Calculated properties

## ordered Hf0.75Zr0.25O2 (P-4m2, #115), (001) biaxial strain, ε = -3%
PBEsol results
computed Eg^dir: 4.461 eV

## SbOBr (P4/nmm, #129), (001) biaxial strain, ε = +3%
r2SCAN+rVV10 results
computed Eg^dir: 1.848 eV

## AlLiS2 (R-3m, #166)
DD-r2SCANH+SOC results
computed Eg^dir: 4.221 eV

## ordered Na0.75Li0.25O (Amm2, #38)
rSCAN results
computed Eg^dir: 2.881 eV

## NbAlPb2O6 (Fm-3m, #225)
revTPSS results
computed Eg^dir: 2.623 eV

## Ca2Ti2SnO8 (C2/m), +1.5% uniaxial strain along [001]
LDA results
computed Eg^dir: 3.109 eV

## O1-NiO2 (P-3m1), +1.6% uniaxial strain along [1-100]
HSE06+D3 results
computed Eg^dir: 2.743 eV
E_strain: 2.880 meV atom⁻¹
uniaxial stress (tension positive): 5.830 GPa

## marcasite FeS2 (Pnnm, #58), uniaxial [010] strain of +2.4%, laterally clamped
r²SCAN results
computed Eg^dir: 1.613 eV

## Cd2MgO3 (P3m1, #156)
HISS results
computed Eg^dir: 1.815 eV

## HgLiFrSe2 (I-4m2, #119)
PBEsol results
computed Eg^dir: 0.744 eV

## C2As2F12N2Te4 (P21/c), at 4 GPa
HSE06+D3(BJ) results
computed Eg^dir: 1.991 eV

## chalcopyrite GaAgSe2, under 2 GPa
WC results
computed Eg^dir: 0.362 eV
measured: GaAgSe2 (I-42d) at ambient pressure: band gap = 1.76 eV (powder, room-temperature reflectance)

## Kr (P6_3/mmc, #194), under uniaxial strain of +1% in the [1-100] direction
HSE06+D3 results
computed Eg^dir: 8.641 eV
orientationally averaged effective hole mass (harmonic average): 3.157 m_e
measured: unstrained Kr (solid, Fm-3m): band gap = 11.7 eV (from Wannier series limit, n=2 and 3 lines, optical exciton series)

## Na2Ta2Se3S (P3m1)
MS-B86bl results
computed Eg^dir: 1.049 eV

## ordered In0.2Ga0.8P0.6Sb0.4 (Imm2, #44), under uniaxial strain of +1.6% in the [001] direction
PBEsol0 results
computed Eg^dir: 1.270 eV

## Ga7AlTe2Se6 (P3m1), +1% uniaxial strain along [1-100]
HSE06+D3(BJ) results
computed Eg^dir: 1.513 eV

## PbPdCl6 (R-3m, #166)
HSEsol results
computed Eg^dir: 1.520 eV

## C6H4IN3 (Fdd2, #43)
DD-r2SCANH+SOC results
computed Eg^dir: 4.877 eV

## PtSnS4 (P3m1, #156), (0001) biaxial strain, ε∥ = -3%, ε⊥ = 0
GW (G0W0@PBEsol) results
computed Eg^dir: 2.119 eV

## Al4CO4 (Cmc21), -1% biaxial strain in the (001) plane
GW (G0W0@PBEsol) results
computed Eg^dir: 6.002 eV

## InAlMgS2Te2 (C2, #5)
HSE06@PBE results
computed Eg^dir: 2.247 eV

## PbRaCl6 (R-3, #148)
M05 results
computed Eg^dir: 3.802 eV

## MgCa2O3 (P-3m1, #164)
HSE06 results
computed Eg^dir: 5.938 eV
orientationally averaged effective hole mass (harmonic average): 0.902 m_e

## SnI3 (R-3)
HSE06+D3 results
computed Eg^dir: 2.712 eV

## Sc2Te2Se (Immm, #71)
HSE06 results
remark: doubtful
computed Eg^dir: 0.990 eV

## ordered Sc0.375Ga0.125Al0.5N (Cm, #8), (010) biaxial strain, ε = -1%
PBEsol results
computed Eg^dir: 3.195 eV

## Li2NaTaSe2S2 (Fmm2)
GW (G0W0@HSE06) results
computed Eg^dir: 4.502 eV

## AgCa2LiCl6 (R3, #146), (0001) biaxial strain, ε∥ = +2%, ε⊥ = 0
PBEsol results
computed Eg^dir: 3.557 eV

## BaHfAsPO8 (Cm), +2.4% biaxial strain in the (100) plane
r²SCAN results
computed Eg^dir: 5.072 eV

## C8H32N4O16P4 (I-4, #82)
DD-r2SCANH results
computed Eg^dir: 10.19 eV

## GaYB2O6 (R-3, #148)
AM05 results
computed Eg^dir: 5.253 eV

## GaAs5Se6Te3 (P3m1, #156), (0001) biaxial strain, ε = -1.5%
HSE06+D3(BJ) results
computed Eg^dir: 0.830 eV